crystal; space group; theory; mean atomic volume [A^3/atom]; measured
orthorhombic ScFe5Ga7 intermetallic; Imm2; DFT-r2SCAN; 14; -
monoclinic sodium plutonium zirconium selenide (Na2PuZr2Se6); C2/m; r2SCAN+rVV10; 26; -
monoclinic (H3O)Br·3H2O; P2_1; r2SCAN+rVV10; 9; -
monoclinic potassium copper indium fluoride (K3Cu2InF9); C2/m; r2SCAN+U; 14; -
(NH4)3Zr2(SO4)F9·2H2O; C2/m; r2SCAN+rVV10; 9; volume 9.04 Å³/atom (diffraction)
orthorhombic barium bismuth selenide (Ba7BiSe5); Cmcm; r2SCAN+rVV10; 39; -
monoclinic thallium calcium magnesium chloride (Tl2CaMgCl6); C2/m; r2SCAN+rVV10; 26; -
Na3Ni2ScO6; C2/m; r2SCAN+U; 10; -
triclinic As1 Br1 F3 K1; P-1; DFT-r2SCAN; 20; -
triclinic CuC6O4N8H4; P-1; r2SCAN+rVV10; 11; volume 10.96 Å³/atom (123 K, diffraction)
orthorhombic ErNiAl2 intermetallic; Cmcm; DFT-r2SCAN; 17; -
CsCl-type TmZn; -; DFT-r2SCAN; 21; volume 21.70 Å³/atom (diffraction)
Au8Ge2Bi; C2/m; DFT-r2SCAN; 20; -
ScZn2Ga; Cmcm; DFT-r2SCAN; 17; -
monoclinic barium nickel carbide (Ba3NiC4); C2/m; DFT-r2SCAN; 21; -
orthorhombic WMo3 intermetallic; Immm; DFT-r2SCAN; 16; -
orthorhombic Cu1 Lu1 S1 Se2 Sr1; Cmcm; DFT-r2SCAN; 23; -
trigonal potassium thulium tin chloride (KTmSnCl6); P312; r2SCAN+rVV10; 31; -
Pd3RhO6; Cmmm; DFT-r2SCAN; 11; -
orthorhombic PdInGa2 intermetallic; Cmcm; DFT-r2SCAN; 18; -
monoclinic FeNi4Ir2 intermetallic; C2/m; DFT-r2SCAN; 12; -
cubic yttrium zinc antimonide (Y4ZnSb); F-43m; DFT-r2SCAN; 28; -
CaRhAsO6; P-31c; DFT-r2SCAN; 12; -
monoclinic zinc orthovanadate (Zn3V2O8); C2/c; DFT-r2SCAN; 12; -
tetragonal Y5Mg intermetallic; P4/mmm; DFT-r2SCAN; 32; -
orthorhombic Cd1 H2 I1 N1; Pmma; r2SCAN+rVV10; 18; -
CsPu3F9; P-6m2; r2SCAN+U; 22; -
tetragonal hafnium rhodium silicide (Hf2RhSi2); P4/mbm; DFT-r2SCAN; 16; -
monoclinic rubidium tungsten chloride (Rb2WCl6); C2/m; r2SCAN+U+rVV10; 27; Rb2WCl6 (Fm-3m): volume 27.42 Å³/atom (293 K, diffraction)
triclinic Ag2 S3 Se1 Sn1 Sr1; P1; r2SCAN+rVV10; 24; -
cubic neptunium tin fluoride (NpSnF6); Fm-3m; DFT-r2SCAN; 24; -
MgRuIr2; P4/mmm; DFT-r2SCAN; 15; -